Simulation summary

Task: estimate the SevenNet-0 (machine-learned potential) result for TaNbN (P4/nmm) (uniaxial strain ∥ [110]: -1.6%) (remark: doubtful: it relaxed to a cell whose proportions differ from the given one's by over 8%).
Answer: cell volume per atom 13.5 Å³/atom

Q: What does PBE+D3(BJ) give for BiSb3S6 (R3m) (remark: doubtful: the gap is so narrow that the bands may be inverted)?
A: The effective mass of electrons is 0.19 m_e.

Task: estimate the r²SCAN+rVV10 result for CoCl2 (P-3m1) (constrained to the CoBr2 lattice) (remark: doubtful).
Answer: effective mass of electrons 5.80 m_e

Task: estimate the PBE result for Sn2BiTaO6 (R-3) (remark: without LO-TO splitting).
Answer: ω_max(Γ) 721 cm⁻¹

Q: What does AM05 give for Au2O3 (Fdd2)?
A: The calculated bandgap energy is 0.92 eV.

Q: What does PBE give for RbKHgO2 (I4mm) (uniaxial strain ∥ [001]: -2.4%)?
A: The average transverse strain is 0.968 %.

Task: estimate the PBE result for Ga5AlSb6 (C222).
Answer: cell volume per atom 30.1 Å³/atom

Q: What does PBE give for TiNbAl6 (Cmmm) (-1.5% uniaxial strain along [100], other dimensions held)?
A: The average nearest-neighbor distance is 2.679 Å, the shortest Nb–X distance (X in the first shell) is 2.679 Å and the longest Nb–neighbour distance in the first coordination sphere is 2.887 Å.

Q: What does PBE give for Co3Pd (C2/m)?
A: The cell volume per atom is 12.2 Å³/atom.

Q: What does GFN1-xTB (tight binding) give for Ge5Si (P3m1) (-1% biaxial strain parallel to (0001))?
A: The minimum optical phonon frequency ω_min at the Γ point (imaginary modes negative) is 47.55 cm⁻¹.

When BP (F-43m) is measured, the shear modulus is 136 GPa and the Young's modulus is 324 GPa.
Q: What does vdW-DF-C09 give for wurtzite BP (P63mc)?
A: The G_VRH is 156.7 GPa, the Young's modulus (Voigt–Reuss–Hill average) is 357.0 GPa, the second-order elastic constant C11 is 396.0 GPa, the second-order elastic constant C12 is 63.58 GPa and the second-order elastic constant C13 is 29.55 GPa.

Q: What does PBEsol give for SnSi2GeO8 (P-4m2)?
A: The lattice parameter along the a axis is 5.587 Å, the c-axis length is 8.009 Å, the ρ is 2.495 g/cm^3 and the average nearest-neighbor distance is 1.653 Å.

Q: What does CHGNet 0.3.0 (machine-learned potential) give for MgCdZnO3 (P3m1) (-1.5% uniaxial strain along [1-100])?
A: The cell volume per atom is 11.1 Å³/atom.

Q: What does PBEsol give for Hg2SSe (P-4m2) (under uniaxial strain of +1% in the [001] direction, other dimensions fixed) (remark: without LO-TO splitting)?
A: The ω_max(Γ) is 223 cm⁻¹.

Task: estimate the WC result for VO2 (Fm-3m) (at 6 GPa).
Answer: total magnetic moment per atom 0.33 μ_B/atom

Task: estimate the SevenNet-l3i5 (machine-learned potential) result for Zn2SSe (R3m).
Answer: cell volume per atom 21.9 Å³/atom

Q: What does PBEsol give for HfZrNbN3 (I4mm) (+0.8% biaxial strain parallel to (001))?
A: The cell volume per atom is 11.4 Å³/atom.

Measurements on SnO2 (P42/mnm) find a band gap of 3.5 eV (n-type electrode).
Q: What does HSE06 give for cassiterite (SnO2)?
A: The calculated bandgap energy is 2.84 eV.

Task: estimate the PBEsol result for a 2D slab of HfZrSe4 (uniaxial strain εyy = -2.4%, y in-plane and ⊥ shortest lattice vector).
Answer: ionization potential (IP) 5.30 eV

As measured, unstrained PbSb2O6 (P-31m) has a volume of 14.54 Å³/atom (diffraction).
Task: estimate the PBE result for rosiaite (PbSb2O6) (+1.5% biaxial strain parallel to (11-20)).
Answer: cell volume per atom 15.4 Å³/atom

Experiment gives InN (P63mc) a Debye temperature of 660 K (298 K).
Q: What does rev-vdW-DF2 give for rock-salt InN (Fm-3m)?
A: The polycrystalline shear wave velocity is 3.472 km s⁻¹ and the θD^el is 486.7 K.

Q: What does PBEsol give for GeBiSbTe4 (C2/m) (-0.8% biaxial strain parallel to (001)) (remark: doubtful: the average over energy may be far from the value at the Fermi level itself, and can even change the other way)?
A: The near-Fermi-level density of states (DOS, window half-width ≈ 0.4 eV) is 0.437 states/eV per atom.

Q: What does r2SCAN give for TlSe-type KInS2?
A: The static dielectric constant is 8.4.

Q: What does PBEsol give for Cs2CuGaCl6 (P-3m1)?
A: The ρ is 3.833 g/cm^3, the average nearest-neighbor distance is 2.633 Å, the lattice parameter along the a axis is 7.121 Å, the c-axis length is 6.035 Å and the average distance from the Ga site to its 6 nearest neighbors is 2.384 Å.